| Formula | Space group | Theory | Remark | Result | measured |
|---|---|---|---|---|---|
| Ruddlesden-Popper Ba2SnO4 | - | r2SCAN meta-GGA | - | volumetric mass density 6.60 g/cm^3; energy relative to the most stable decomposition products -30 meV per atom; atomisation energy per atom 5.28 eV per atom | Ba2SnO4 (I4/mmm): density 6.4 g/cm³ (nanostructure, experimental, nanocrystalline powder, hydrostatic in toluene) |
| Rb2As3 | Fmmm, #69 | HSE06 hybrid DFT | - | calculated bandgap energy 0.94 eV | - |
| TaW2 | Fd-3m | GGA-PBE | - | magnetic moment 0.00 μ_B/atom | - |
| spinel CdCr2O4 | - | GGA-PBE | - | magnetic moment 0.00 μ_B/atom | - |
| rock salt PbSe | Fm-3m, #225 | r2SCAN with spin-orbit coupling | - | r2SCAN spin splitting at the valence band maximum 0.000 meV; Rashba spin-orbit coupling strength at the top of the valence band in r2SCAN 0.00 eV Å; CBM spin splitting (r2SCAN) 0.000 meV; Rashba parameter at the conduction band minimum (r2SCAN) 0.00 eV Å; ΔE_valley (VBM, r2SCAN) 0.000 meV | - |
| TlRhZrS4 | C2/c, #15 | r2SCAN+rVV10 | - | formation energy per atom -1.01 eV per atom | - |
| SrPt | Cmcm | GGA-PBE | - | volumetric mass density 8.68 g/cm^3; energy relative to the most stable decomposition products 33 meV per atom; atomisation energy per atom 4.36 eV per atom; Fermi-level density of states 0.19 per eV per atom | - |
| Ca2MgP2 | Ibam, #72 | HSE06 hybrid DFT | - | calculated bandgap energy 2.10 eV | - |
| sulvanite-type Cu3TaSe4 | P-43m | r2SCAN meta-GGA | - | −ΔE_rxn for O2 uptake 5.74 eV per molecule; first-step O2 uptake by mass 5.8 % | - |
| RbNa2BN2 | I4/mmm, #139 | HSE06 hybrid DFT | - | calculated bandgap energy 3.19 eV | - |
| LiCo(SO4)2 | C2/m, #12 | r2SCAN+U | - | V/N 11.0 Å3/atom | - |
| Cs2GeI4Br2 | Imm2, #44 | r2SCAN meta-GGA | - | electronic contribution to the dielectric constant from r2SCAN 5.12 | - |
| ullmannite-type BiIrTe | - | r2SCAN meta-GGA | - | volumetric mass density 12.40 g/cm^3; energy relative to the most stable decomposition products -84 meV per atom; atomisation energy per atom 4.18 eV per atom | BiIrTe (pyrite-type derivative): density 12.79 g/cm³ (298 K, X-ray density) |
| TmPt2In | Fm-3m | GGA-PBE | 4f moments left out | magnetic moment 0.00 μ_B/atom | - |
| Cu2MgO3 | Pmmn | PBEsol+DMFT at 600 K, paramagnetic | - | maximum root-mean-square z component of the instantaneous local moment in DMFT 0.94 Bohr magnetons; DMFT local moment m_loc on long timescales 0.9 Bohr magnetons | - |
| KVO3 | Pma2 | r2SCAN+rVV10 | - | calculated bandgap energy 3.55 eV | KVO3 (Pbcm): band gap 3.1 eV (powder, 295 K, diffuse reflectance) |
| KMnF4 | C2/c, #15 | r2SCAN meta-GGA | - | formation energy per atom -2.98 eV per atom | - |
| NaDyO2 | C2/c, #15 | r2SCAN meta-GGA | 4f moments left out | magnetic moment 0.00 μ_B/atom | - |
| B2 CsCl | - | HSE06 hybrid DFT | - | calculated smallest valence-to-conduction band separation at the same k-point 6.66 eV | band gap 8.2 eV |
| Li4Br3Cl | I-42m, #121 | PBEsol, at 300 K with vibrations | - | mean atomic volume at T = 300 K from the PBEsol functional with lattice vibrations 23.95 Å3/atom | - |
| BaSrSn4As4 | P-3m1 | HSE06 hybrid DFT | - | V/N 30.6 Å3/atom | - |
| Y2NbBe4S | P-6m2, #187 | r2SCAN meta-GGA | - | V/N 16.0 Å3/atom | - |
| Na3BSe3 | P63/m, #176 | r2SCAN meta-GGA | - | elastic shear modulus 10 GPa; Young modulus 25 GPa | - |
| CsRbF2 | R-3m, #166 | DD-r2SCANH with spin-orbit coupling | - | lowest direct band-to-band transition energy minus band gap in DD-r2SCANH 0.34 eV | - |
| CaWO4 | P2/c, #13 | r2SCAN meta-GGA | - | V/N 12.7 Å3/atom | CaWO4 (I41/a): volume 13.03 Å³/atom (diffraction) |
| wurtzite BeO | P63mc | r2SCAN meta-GGA | - | V/N 6.8 Å3/atom | volume 6.90 Å³/atom (diffraction) |
| full-Heusler Fe2TiGe | Fm-3m, #225 | GGA-PBE | - | calculated smallest valence-to-conduction band separation at the same k-point 0.18 eV | - |
| ErAuSn | P63mc, #186 | GGA-PBE | 4f moments left out | magnetic moment 0.00 μ_B/atom | - |
| Ta3B8 | Fmmm, #69 | r2SCAN meta-GGA | - | magnetic moment 0.00 μ_B/atom | - |
| MgZn2BeTe4 | I-42m, #121 | HSE06 hybrid DFT | - | calculated bandgap energy 2.75 eV | - |
| CsMgFeP2 | P21/c, #14 | r2SCAN+rVV10 | - | maximum on-site magnetic moment 3.17 Bohr magnetons; magnetic polarization J 0.00 T; energy change from FM to the most stable non-FM ordering -466 meV per magnetic atom | - |
| MnFe2IrO8 | P2, #3 | r2SCAN meta-GGA | - | calculated bandgap energy 0.00 eV | - |